First-principles data

When PbGe4O9 (C2) is calculated with DFT (r2SCAN), the κ_lat along the a axis at 300 K from the phonon Boltzmann equation in r2SCAN is 3.24 W m-1 K-1, the lattice thermal cond. κ_latt ∥ b (T = 300 K, r2SCAN, Boltzmann eq.) is 2.44 W m-1 K-1, the κph ∥ c (300 K, BTE, r2SCAN) is 4.89 W m-1 K-1, the MFP below which phonons contribute 50% of κ_lat at 300 K (r²SCAN, BTE) is 8.6 nm, the isotopically pure average lattice thermal conductivity at 300 K (r2SCAN, BTE) is 3.45 W m-1 K-1 and the τ_4ph⁻¹/τ_tot⁻¹ for heat-carrying modes (r2SCAN-BTE, T = 300 K) is 7.0 %.

We ran DFT (r2SCAN) on TiSn2O4 (P42/mbc) and found that its κ_lat along the a axis at 300 K from the phonon Boltzmann equation in r2SCAN is 2.14 W m-1 K-1, its lattice thermal cond. κ_latt ∥ b (T = 300 K, r2SCAN, Boltzmann eq.) is 2.14 W m-1 K-1, its κph ∥ c (300 K, BTE, r2SCAN) is 5.74 W m-1 K-1, its MFP below which phonons contribute 50% of κ_lat at 300 K (r²SCAN, BTE) is 24.7 nm, its isotopically pure average lattice thermal conductivity at 300 K (r2SCAN, BTE) is 3.38 W m-1 K-1 and its τ_4ph⁻¹/τ_tot⁻¹ for heat-carrying modes (r2SCAN-BTE, T = 300 K) is 13.1 %.

We ran DFT (r2SCAN) on ordered Sn0.25Ge0.5Si0.25 (I-42d) and found that its κ_lat along the a axis at 300 K from the phonon Boltzmann equation in r2SCAN is 30.49 W m-1 K-1, its lattice thermal cond. κ_latt ∥ b (T = 300 K, r2SCAN, Boltzmann eq.) is 30.49 W m-1 K-1, its κph ∥ c (300 K, BTE, r2SCAN) is 26.14 W m-1 K-1, its MFP below which phonons contribute 50% of κ_lat at 300 K (r²SCAN, BTE) is 413.3 nm, its isotopically pure average lattice thermal conductivity at 300 K (r2SCAN, BTE) is 33.28 W m-1 K-1 and its τ_4ph⁻¹/τ_tot⁻¹ for heat-carrying modes (r2SCAN-BTE, T = 300 K) is 8.7 %.

We ran DFT (r2SCAN) on wurtzite magnesium telluride and found that its κ_lat along the a axis at 300 K from the phonon Boltzmann equation in r2SCAN is 15.12 W m-1 K-1, its lattice thermal cond. κ_latt ∥ b (T = 300 K, r2SCAN, Boltzmann eq.) is 15.12 W m-1 K-1, its κph ∥ c (300 K, BTE, r2SCAN) is 18.44 W m-1 K-1, its MFP below which phonons contribute 50% of κ_lat at 300 K (r²SCAN, BTE) is 113.9 nm, its isotopically pure average lattice thermal conductivity at 300 K (r2SCAN, BTE) is 17.11 W m-1 K-1 and its 4ph share of heat-carrying phonon scattering at T = 300 K in r2SCAN is 20.8 %.

We ran r2SCAN+rVV10 on Al2SnTe (I-42d) and found that its κ_lat along the a axis at 300 K from the phonon Boltzmann equation in r2SCAN is 19.31 W m-1 K-1, its lattice thermal cond. κ_latt ∥ b (T = 300 K, r2SCAN, Boltzmann eq.) is 19.31 W m-1 K-1, its κph ∥ c (300 K, BTE, r2SCAN) is 16.73 W m-1 K-1, its MFP below which phonons contribute 50% of κ_lat at 300 K (r²SCAN, BTE) is 250.1 nm, its isotopically pure average lattice thermal conductivity at 300 K (r2SCAN, BTE) is 19.58 W m-1 K-1 and its τ_4ph⁻¹/τ_tot⁻¹ for heat-carrying modes (r2SCAN-BTE, T = 300 K) is 14.3 %.

We ran r2SCAN+rVV10 on ordered Mg0.5Cd0.5Te (P-4m2) and found that its κ_lat along the a axis at 300 K from the phonon Boltzmann equation in r2SCAN is 5.51 W m-1 K-1, its lattice thermal cond. κ_latt ∥ b (T = 300 K, r2SCAN, Boltzmann eq.) is 5.51 W m-1 K-1, its κph ∥ c (300 K, BTE, r2SCAN) is 4.85 W m-1 K-1, its MFP below which phonons contribute 50% of κ_lat at 300 K (r²SCAN, BTE) is 110.6 nm, its isotopically pure average lattice thermal conductivity at 300 K (r2SCAN, BTE) is 5.40 W m-1 K-1 and its τ_4ph⁻¹/τ_tot⁻¹ for heat-carrying modes (r2SCAN-BTE, T = 300 K) is 24.0 %.

When MgHgSe2 (Pmn21) is calculated with r2SCAN+rVV10, the κ_lat along the a axis at 300 K from the phonon Boltzmann equation in r2SCAN is 1.06 W m-1 K-1, the lattice thermal cond. κ_latt ∥ b (T = 300 K, r2SCAN, Boltzmann eq.) is 0.43 W m-1 K-1, the κph ∥ c (300 K, BTE, r2SCAN) is 0.71 W m-1 K-1, the MFP below which phonons contribute 50% of κ_lat at 300 K (r²SCAN, BTE) is 6.9 nm, the isotopically pure average lattice thermal conductivity at 300 K (r2SCAN, BTE) is 0.75 W m-1 K-1 and the τ_4ph⁻¹/τ_tot⁻¹ for heat-carrying modes (r2SCAN-BTE, T = 300 K) is 36.8 %.

We ran r2SCAN+rVV10 on InSbS4 (P2/m) and found that its κ_lat along the a axis at 300 K from the phonon Boltzmann equation in r2SCAN is 10.21 W m-1 K-1, its lattice thermal cond. κ_latt ∥ b (T = 300 K, r2SCAN, Boltzmann eq.) is 11.66 W m-1 K-1, its κph ∥ c (300 K, BTE, r2SCAN) is 1.86 W m-1 K-1, its MFP below which phonons contribute 50% of κ_lat at 300 K (r²SCAN, BTE) is 57.4 nm, its isotopically pure average lattice thermal conductivity at 300 K (r2SCAN, BTE) is 7.93 W m-1 K-1 and its τ_4ph⁻¹/τ_tot⁻¹ for heat-carrying modes (r2SCAN-BTE, T = 300 K) is 5.0 %.

We ran r2SCAN+rVV10 on NbI2Br2 (Immm) and found that its κ_lat along the a axis at 300 K from the phonon Boltzmann equation in r2SCAN is 2.62 W m-1 K-1, its lattice thermal cond. κ_latt ∥ b (T = 300 K, r2SCAN, Boltzmann eq.) is 0.66 W m-1 K-1, its κph ∥ c (300 K, BTE, r2SCAN) is 0.48 W m-1 K-1, its MFP below which phonons contribute 50% of κ_lat at 300 K (r²SCAN, BTE) is 12.3 nm, its isotopically pure average lattice thermal conductivity at 300 K (r2SCAN, BTE) is 1.26 W m-1 K-1 and its τ_4ph⁻¹/τ_tot⁻¹ for heat-carrying modes (r2SCAN-BTE, T = 300 K) is 21.5 %.

When CdBeSe2 (Pna21) is calculated with r2SCAN+rVV10, the κ_lat along the a axis at 300 K from the phonon Boltzmann equation in r2SCAN is 6.00 W m-1 K-1, the lattice thermal cond. κ_latt ∥ b (T = 300 K, r2SCAN, Boltzmann eq.) is 7.11 W m-1 K-1, the κph ∥ c (300 K, BTE, r2SCAN) is 6.53 W m-1 K-1, the MFP below which phonons contribute 50% of κ_lat at 300 K (r²SCAN, BTE) is 246.0 nm, the isotopically pure average lattice thermal conductivity at 300 K (r2SCAN, BTE) is 6.70 W m-1 K-1 and the τ_4ph⁻¹/τ_tot⁻¹ for heat-carrying modes (r2SCAN-BTE, T = 300 K) is 10.8 %.

When CuZn2AlTe4 (I-42m) is calculated with r2SCAN+rVV10, the κ_lat along the a axis at 300 K from the phonon Boltzmann equation in r2SCAN is 12.61 W m-1 K-1, the lattice thermal cond. κ_latt ∥ b (T = 300 K, r2SCAN, Boltzmann eq.) is 12.61 W m-1 K-1, the κph ∥ c (300 K, BTE, r2SCAN) is 12.29 W m-1 K-1, the MFP below which phonons contribute 50% of κ_lat at 300 K (r²SCAN, BTE) is 224.8 nm, the isotopically pure average lattice thermal conductivity at 300 K (r2SCAN, BTE) is 12.84 W m-1 K-1 and the τ_4ph⁻¹/τ_tot⁻¹ for heat-carrying modes (r2SCAN-BTE, T = 300 K) is 16.6 %.

We ran DFT (r2SCAN) on MgS2O7 (P-1) and found that its κ_lat along the a axis at 300 K from the phonon Boltzmann equation in r2SCAN is 2.27 W m-1 K-1, its lattice thermal cond. κ_latt ∥ b (T = 300 K, r2SCAN, Boltzmann eq.) is 1.76 W m-1 K-1, its κph ∥ c (300 K, BTE, r2SCAN) is 1.53 W m-1 K-1, its MFP below which phonons contribute 50% of κ_lat at 300 K (r²SCAN, BTE) is 9.2 nm, its isotopically pure average lattice thermal conductivity at 300 K (r2SCAN, BTE) is 1.81 W m-1 K-1 and its τ_4ph⁻¹/τ_tot⁻¹ for heat-carrying modes (r2SCAN-BTE, T = 300 K) is 37.4 %.

We ran r2SCAN+D4 on BiScS3 (P21/m) and found that its κ_lat along the a axis at 300 K from the phonon Boltzmann equation in r2SCAN is 5.31 W m-1 K-1, its lattice thermal cond. κ_latt ∥ b (T = 300 K, r2SCAN, Boltzmann eq.) is 6.84 W m-1 K-1, its κph ∥ c (300 K, BTE, r2SCAN) is 1.24 W m-1 K-1, its τ_4ph⁻¹/τ_tot⁻¹ for heat-carrying modes (r2SCAN-BTE, T = 300 K) is 4.3 %, its MFP below which phonons contribute 50% of κ_lat at 300 K (r²SCAN, BTE) is 95.7 nm and its isotopically pure average lattice thermal conductivity at 300 K (r2SCAN, BTE) is 4.47 W m-1 K-1.

When zincospiroffite (Zn2Te3O8) is calculated with DFT (r2SCAN), the κ_lat along the a axis at 300 K from the phonon Boltzmann equation in r2SCAN is 1.93 W m-1 K-1, the lattice thermal cond. κ_latt ∥ b (T = 300 K, r2SCAN, Boltzmann eq.) is 1.65 W m-1 K-1, the κph ∥ c (300 K, BTE, r2SCAN) is 1.98 W m-1 K-1, the MFP below which phonons contribute 50% of κ_lat at 300 K (r²SCAN, BTE) is 12.3 nm, the isotopically pure average lattice thermal conductivity at 300 K (r2SCAN, BTE) is 1.81 W m-1 K-1 and the τ_4ph⁻¹/τ_tot⁻¹ for heat-carrying modes (r2SCAN-BTE, T = 300 K) is 16.0 %.

When ZnInPSe (R3m) is calculated with r2SCAN+rVV10, the κ_lat along the a axis at 300 K from the phonon Boltzmann equation in r2SCAN is 16.43 W m-1 K-1, the lattice thermal cond. κ_latt ∥ b (T = 300 K, r2SCAN, Boltzmann eq.) is 16.43 W m-1 K-1, the κph ∥ c (300 K, BTE, r2SCAN) is 14.31 W m-1 K-1, the MFP below which phonons contribute 50% of κ_lat at 300 K (r²SCAN, BTE) is 104.9 nm, the isotopically pure average lattice thermal conductivity at 300 K (r2SCAN, BTE) is 16.38 W m-1 K-1 and the τ_4ph⁻¹/τ_tot⁻¹ for heat-carrying modes (r2SCAN-BTE, T = 300 K) is 18.2 %.

We ran DFT (r2SCAN) on Ca2PF (Pmmn) and found that its κ_lat along the a axis at 300 K from the phonon Boltzmann equation in r2SCAN is 6.62 W m-1 K-1, its lattice thermal cond. κ_latt ∥ b (T = 300 K, r2SCAN, Boltzmann eq.) is 8.08 W m-1 K-1, its κph ∥ c (300 K, BTE, r2SCAN) is 5.34 W m-1 K-1, its MFP below which phonons contribute 50% of κ_lat at 300 K (r²SCAN, BTE) is 16.3 nm, its isotopically pure average lattice thermal conductivity at 300 K (r2SCAN, BTE) is 6.76 W m-1 K-1 and its τ_4ph⁻¹/τ_tot⁻¹ for heat-carrying modes (r2SCAN-BTE, T = 300 K) is 11.5 %.

We ran r2SCAN+rVV10 on Cs2SnSe3 (C2/m) and found that its κ_lat along the a axis at 300 K from the phonon Boltzmann equation in r2SCAN is 0.26 W m-1 K-1, its lattice thermal cond. κ_latt ∥ b (T = 300 K, r2SCAN, Boltzmann eq.) is 0.47 W m-1 K-1, its κph ∥ c (300 K, BTE, r2SCAN) is 0.26 W m-1 K-1, its MFP below which phonons contribute 50% of κ_lat at 300 K (r²SCAN, BTE) is 3.2 nm, its isotopically pure average lattice thermal conductivity at 300 K (r2SCAN, BTE) is 0.36 W m-1 K-1 and its τ_4ph⁻¹/τ_tot⁻¹ for heat-carrying modes (r2SCAN-BTE, T = 300 K) is 31.5 %.

We ran r2SCAN+rVV10 on AlS (aluminum monosulfide) (P63/mmc) and found that its κ_lat along the a axis at 300 K from the phonon Boltzmann equation in r2SCAN is 57.80 W m-1 K-1, its lattice thermal cond. κ_latt ∥ b (T = 300 K, r2SCAN, Boltzmann eq.) is 57.80 W m-1 K-1, its MFP below which phonons contribute 50% of κ_lat at 300 K (r²SCAN, BTE) is 114.1 nm, its isotopically pure average lattice thermal conductivity at 300 K (r2SCAN, BTE) is 40.38 W m-1 K-1, its τ_4ph⁻¹/τ_tot⁻¹ for heat-carrying modes (r2SCAN-BTE, T = 300 K) is 10.0 % and its largest eigenvalue of κ_lat (r2SCAN, phonon BTE, T = 300 K) is 57.80 W m-1 K-1.

When ordered Mg0.25Zn0.75Se (I-42m) is calculated with DFT (r2SCAN), the κ_lat along the a axis at 300 K from the phonon Boltzmann equation in r2SCAN is 12.94 W m-1 K-1, the lattice thermal cond. κ_latt ∥ b (T = 300 K, r2SCAN, Boltzmann eq.) is 12.94 W m-1 K-1, the κph ∥ c (300 K, BTE, r2SCAN) is 12.88 W m-1 K-1, the MFP below which phonons contribute 50% of κ_lat at 300 K (r²SCAN, BTE) is 161.1 nm, the isotopically pure average lattice thermal conductivity at 300 K (r2SCAN, BTE) is 13.47 W m-1 K-1 and the τ_4ph⁻¹/τ_tot⁻¹ for heat-carrying modes (r2SCAN-BTE, T = 300 K) is 15.0 %.

We ran r2SCAN+rVV10 on In2GeTe (I-42d) and found that its κ_lat along the a axis at 300 K from the phonon Boltzmann equation in r2SCAN is 5.61 W m-1 K-1, its lattice thermal cond. κ_latt ∥ b (T = 300 K, r2SCAN, Boltzmann eq.) is 5.61 W m-1 K-1, its κph ∥ c (300 K, BTE, r2SCAN) is 4.88 W m-1 K-1, its MFP below which phonons contribute 50% of κ_lat at 300 K (r²SCAN, BTE) is 93.5 nm, its isotopically pure average lattice thermal conductivity at 300 K (r2SCAN, BTE) is 5.43 W m-1 K-1 and its τ_4ph⁻¹/τ_tot⁻¹ for heat-carrying modes (r2SCAN-BTE, T = 300 K) is 22.9 %.

When Li8TiO6 (P63cm) is calculated with DFT (r2SCAN), the κ_lat along the a axis at 300 K from the phonon Boltzmann equation in r2SCAN is 6.25 W m-1 K-1, the lattice thermal cond. κ_latt ∥ b (T = 300 K, r2SCAN, Boltzmann eq.) is 6.25 W m-1 K-1, the κph ∥ c (300 K, BTE, r2SCAN) is 6.33 W m-1 K-1, the MFP below which phonons contribute 50% of κ_lat at 300 K (r²SCAN, BTE) is 28.7 nm, the isotopically pure average lattice thermal conductivity at 300 K (r2SCAN, BTE) is 6.36 W m-1 K-1 and the τ_4ph⁻¹/τ_tot⁻¹ for heat-carrying modes (r2SCAN-BTE, T = 300 K) is 7.9 %.

When Cu2Ga2SeS3 (C2) is calculated with DFT (r2SCAN), the κ_lat along the a axis at 300 K from the phonon Boltzmann equation in r2SCAN is 9.32 W m-1 K-1, the lattice thermal cond. κ_latt ∥ b (T = 300 K, r2SCAN, Boltzmann eq.) is 8.37 W m-1 K-1, the κph ∥ c (300 K, BTE, r2SCAN) is 9.28 W m-1 K-1, the MFP below which phonons contribute 50% of κ_lat at 300 K (r²SCAN, BTE) is 181.1 nm, the isotopically pure average lattice thermal conductivity at 300 K (r2SCAN, BTE) is 9.15 W m-1 K-1 and the τ_4ph⁻¹/τ_tot⁻¹ for heat-carrying modes (r2SCAN-BTE, T = 300 K) is 12.0 %.

When CuBe2GaSe4 (I-42m) is calculated with DFT (r2SCAN), the κ_lat along the a axis at 300 K from the phonon Boltzmann equation in r2SCAN is 17.82 W m-1 K-1, the lattice thermal cond. κ_latt ∥ b (T = 300 K, r2SCAN, Boltzmann eq.) is 17.82 W m-1 K-1, the κph ∥ c (300 K, BTE, r2SCAN) is 15.25 W m-1 K-1, the MFP below which phonons contribute 50% of κ_lat at 300 K (r²SCAN, BTE) is 177.7 nm, the isotopically pure average lattice thermal conductivity at 300 K (r2SCAN, BTE) is 17.69 W m-1 K-1 and the τ_4ph⁻¹/τ_tot⁻¹ for heat-carrying modes (r2SCAN-BTE, T = 300 K) is 9.3 %.

We ran r2SCAN+rVV10 on CuHg2AlTe4 (Pmn21) and found that its κ_lat along the a axis at 300 K from the phonon Boltzmann equation in r2SCAN is 1.38 W m-1 K-1, its lattice thermal cond. κ_latt ∥ b (T = 300 K, r2SCAN, Boltzmann eq.) is 0.83 W m-1 K-1, its κph ∥ c (300 K, BTE, r2SCAN) is 1.02 W m-1 K-1, its MFP below which phonons contribute 50% of κ_lat at 300 K (r²SCAN, BTE) is 59.4 nm, its isotopically pure average lattice thermal conductivity at 300 K (r2SCAN, BTE) is 1.08 W m-1 K-1 and its τ_4ph⁻¹/τ_tot⁻¹ for heat-carrying modes (r2SCAN-BTE, T = 300 K) is 25.5 %.

When Mg2CdSe3 (Cc) is calculated with r2SCAN+rVV10, the κ_lat along the a axis at 300 K from the phonon Boltzmann equation in r2SCAN is 5.68 W m-1 K-1, the lattice thermal cond. κ_latt ∥ b (T = 300 K, r2SCAN, Boltzmann eq.) is 5.01 W m-1 K-1, the κph ∥ c (300 K, BTE, r2SCAN) is 5.50 W m-1 K-1, the MFP below which phonons contribute 50% of κ_lat at 300 K (r²SCAN, BTE) is 115.9 nm, the isotopically pure average lattice thermal conductivity at 300 K (r2SCAN, BTE) is 5.46 W m-1 K-1 and the τ_4ph⁻¹/τ_tot⁻¹ for heat-carrying modes (r2SCAN-BTE, T = 300 K) is 15.6 %.

We ran DFT (r2SCAN) on chalcopyrite lithium indium selenide and found that its κ_lat along the a axis at 300 K from the phonon Boltzmann equation in r2SCAN is 6.31 W m-1 K-1, its lattice thermal cond. κ_latt ∥ b (T = 300 K, r2SCAN, Boltzmann eq.) is 6.31 W m-1 K-1, its κph ∥ c (300 K, BTE, r2SCAN) is 8.55 W m-1 K-1, its MFP below which phonons contribute 50% of κ_lat at 300 K (r²SCAN, BTE) is 109.4 nm, its isotopically pure average lattice thermal conductivity at 300 K (r2SCAN, BTE) is 7.23 W m-1 K-1 and its τ_4ph⁻¹/τ_tot⁻¹ for heat-carrying modes (r2SCAN-BTE, T = 300 K) is 17.2 %. Measurements on LiInSe2 (Pna21) find a thermal conductivity of 4.9 W/(m K) (295 K).

When Zn2AlO2N (Cmc21) is calculated with DFT (r2SCAN), the κ_lat along the a axis at 300 K from the phonon Boltzmann equation in r2SCAN is 23.57 W m-1 K-1, the lattice thermal cond. κ_latt ∥ b (T = 300 K, r2SCAN, Boltzmann eq.) is 26.55 W m-1 K-1, the κph ∥ c (300 K, BTE, r2SCAN) is 26.25 W m-1 K-1, the MFP below which phonons contribute 50% of κ_lat at 300 K (r²SCAN, BTE) is 234.9 nm, the isotopically pure average lattice thermal conductivity at 300 K (r2SCAN, BTE) is 26.78 W m-1 K-1 and the τ_4ph⁻¹/τ_tot⁻¹ for heat-carrying modes (r2SCAN-BTE, T = 300 K) is 6.6 %.

When EuBr2 (europium(II) bromide) (Pnnm) is calculated with DFT (r2SCAN) (remark: without scattering by spins), the κ_lat along the a axis at 300 K from the phonon Boltzmann equation in r2SCAN is 0.55 W m-1 K-1, the lattice thermal cond. κ_latt ∥ b (T = 300 K, r2SCAN, Boltzmann eq.) is 0.67 W m-1 K-1, the κph ∥ c (300 K, BTE, r2SCAN) is 0.72 W m-1 K-1, the isotopically pure average lattice thermal conductivity at 300 K (r2SCAN, BTE) is 0.65 W m-1 K-1 and the largest eigenvalue of κ_lat (r2SCAN, phonon BTE, T = 300 K) is 0.72 W m-1 K-1.

We ran DFT (r2SCAN) on SrMg3SnN4 (Cm) and found that its κ_lat along the a axis at 300 K from the phonon Boltzmann equation in r2SCAN is 4.31 W m-1 K-1, its lattice thermal cond. κ_latt ∥ b (T = 300 K, r2SCAN, Boltzmann eq.) is 8.98 W m-1 K-1, its κph ∥ c (300 K, BTE, r2SCAN) is 3.77 W m-1 K-1, its MFP below which phonons contribute 50% of κ_lat at 300 K (r²SCAN, BTE) is 16.4 nm, its isotopically pure average lattice thermal conductivity at 300 K (r2SCAN, BTE) is 5.81 W m-1 K-1 and its τ_4ph⁻¹/τ_tot⁻¹ for heat-carrying modes (r2SCAN-BTE, T = 300 K) is 11.2 %.

When KZnScTe3 (Cmcm) is calculated with DFT (r2SCAN), the κ_lat along the a axis at 300 K from the phonon Boltzmann equation in r2SCAN is 2.25 W m-1 K-1, the lattice thermal cond. κ_latt ∥ b (T = 300 K, r2SCAN, Boltzmann eq.) is 0.41 W m-1 K-1, the κph ∥ c (300 K, BTE, r2SCAN) is 1.26 W m-1 K-1, the MFP below which phonons contribute 50% of κ_lat at 300 K (r²SCAN, BTE) is 11.0 nm, the isotopically pure average lattice thermal conductivity at 300 K (r2SCAN, BTE) is 1.32 W m-1 K-1 and the τ_4ph⁻¹/τ_tot⁻¹ for heat-carrying modes (r2SCAN-BTE, T = 300 K) is 14.7 %.

When MgZrO3 (magnesium zirconate) (R3c) is calculated with DFT (r2SCAN), the κ_lat along the a axis at 300 K from the phonon Boltzmann equation in r2SCAN is 10.26 W m-1 K-1, the lattice thermal cond. κ_latt ∥ b (T = 300 K, r2SCAN, Boltzmann eq.) is 10.26 W m-1 K-1, the κph ∥ c (300 K, BTE, r2SCAN) is 11.27 W m-1 K-1, the MFP below which phonons contribute 50% of κ_lat at 300 K (r²SCAN, BTE) is 50.8 nm, the isotopically pure average lattice thermal conductivity at 300 K (r2SCAN, BTE) is 10.74 W m-1 K-1 and the τ_4ph⁻¹/τ_tot⁻¹ for heat-carrying modes (r2SCAN-BTE, T = 300 K) is 3.4 %.

When HgBeS2 (I-42d) is calculated with DFT (r2SCAN), the κ_lat along the a axis at 300 K from the phonon Boltzmann equation in r2SCAN is 2.13 W m-1 K-1, the lattice thermal cond. κ_latt ∥ b (T = 300 K, r2SCAN, Boltzmann eq.) is 2.13 W m-1 K-1, the κph ∥ c (300 K, BTE, r2SCAN) is 1.82 W m-1 K-1, the MFP below which phonons contribute 50% of κ_lat at 300 K (r²SCAN, BTE) is 16.6 nm, the isotopically pure average lattice thermal conductivity at 300 K (r2SCAN, BTE) is 2.04 W m-1 K-1 and the τ_4ph⁻¹/τ_tot⁻¹ for heat-carrying modes (r2SCAN-BTE, T = 300 K) is 24.9 %.